Simulation summary

tetragonal yttrium tantalate (YTaO₄) (I4₁md) by HSE => calculated Eg (direct) 5.146 eV; vs measured: YTaO4 (C2/c): optical gap 5.0 eV (single crystal, absorption edge from Tauc plots of polarized transmittance)
Ti5CrN6 (C2/m), (010) surface, 13.3 Å film by r²SCAN (remark: not the ground state) => surface energy 2.9 J/m²